Computed values

ZrW3Si4 (Pmm2); DFT-PBEsol; distance from W to its farthest first-shell neighbor 2.658 Å
titanium dioxide (TiO2) (Pnma), biaxially strained by +3% in the (010) plane; Buckingham (force field) (remark: doubtful: it relaxed to a cell whose proportions differ from the given one's by over 8%); volume per atom 18.0 A^3/atom; vs measured: unstrained TiO2 (P42/mnm): volume 10.39 Å³/atom (diffraction)
cubic strontium hafnate (Pm-3m), under an applied pressure of 3 GPa; SevenNet-0+D3(BJ) (machine-learned potential); volume per atom 13.8 A^3/atom
MgZnTe2 (P3m1), biaxially strained by -0.8% in the (0001) plane; DFT-PBEsol; lattice parameter along the a axis 4.365 Å; unit-cell parameter c 7.342 Å; calculated density 4.727 g/cc; mean NN distance 2.665 Å; min. Te–1NN distance 2.632 Å; distance from Te to its farthest first-shell neighbor 2.797 Å